crystal; space group; case; theory; volume [Å3/atom]; expt.
B₂NP; P4̄m2; -; r2SCAN meta-GGA; 8.7; -
Sr₂PbTi₃O₉; P4/mmm; -; PET-MAD-S 1.6 (machine-learned potential); 12.0; -
niobium pentoxide (Nb₂O₅); Cmmm; -; MACE-MPA-0 (machine-learned potential); 14.5; Nb2O5 (C2/c): volume = 11.91 Å³/atom (diffraction)
Ti₂TaCo₃; Cm; -1.6% uniaxial strain along [001]; PET-OMat-S (machine-learned potential); 13.6; -
Ta₂W₂CN₃; Imm2; +1.2% uniaxial strain along [100]; SevenNet-0 (machine-learned potential); 10.9; -
copper (Cu); Fm3̄m; -; r2SCAN meta-GGA; 11.5; volume = 11.58 Å³/atom (diffraction)
silver bismuthate (AgBiO₃); R3̄; +3.6% uniaxial strain along [0001]; r2SCAN meta-GGA; 15.0; unstrained AgBiO3 (R-3): volume = 14.81 Å³/atom (diffraction)
TaIrS₄; Pmn2₁; +1.6% biaxial strain in the (001) plane; PET-MAD-S 1.6+D3(BJ) (machine-learned potential); 19.9; -
TiCu; P6̄m2; -; DFT (PBEsol); 13.8; TiCu (P4/mmm): volume = 14.08 Å³/atom (diffraction)
MoFe₂Al; I4/mmm; -3% biaxial strain in the (001) plane; r2SCAN meta-GGA; 12.7; -
molybdenum mononitride (MoN); P6₃/mmc; -1% biaxial strain in the (0001) plane; PET-OMAD-S (machine-learned potential); 9.7; unstrained MoN (P63mc): volume = 10.01 Å³/atom (diffraction)
orthorhombic platinum silicide; Pnma; +2% biaxial strain in the (001) plane; r2SCAN meta-GGA; 15.4; unstrained PtSi (Pnma): volume = 14.95 Å³/atom (diffraction)
LiBiI₄; Imma; +1% biaxial strain in the (001) plane; PET-OMat-S (machine-learned potential); 41.1; -
In₂B₃N₅; Imm2; -; r2SCAN meta-GGA; 9.0; -
B1 tantalum carbide; -; +3% uniaxial strain along [001]; revPBE; 11.6; unstrained TaC (Fm-3m): volume = 11.04 Å³/atom (diffraction)
marcasite-type ruthenium diantimonide; -; -; DFT (PBEsol); 21.0; volume = 21.05 Å³/atom (diffraction)
Na2AuSn; F-43m; -; r2SCAN meta-GGA; 21.1; -
stannite Cu2CdSiTe4; I-42m; -; MACE-MPA-0 (machine-learned potential); 29.1; -
PbSb₂Te₄; I4̄m2; -; DFT-LDA; 33.4; -
TiReS₄; P6̄m2; at 1.5 GPa; rev-vdW-DF2; 17.7; -
B₃AlP₄; P4̄m2; -; PET-OMAD-S+D3(BJ) (machine-learned potential); 13.1; -
Li2TaNbO6; R3; +0.75% biaxial strain in the (10-10) plane; RPBE; 12.0; -
tetragonal bilayer strontium ruthenate; -; -1.5% uniaxial strain along [110]; DFT (PBEsol); 12.8; unstrained Sr3Ru2O7 (I4/mmm): volume = 12.96 Å³/atom (diffraction)
SnSiO₃; Pm3̄m; -; revPBE; 10.4; -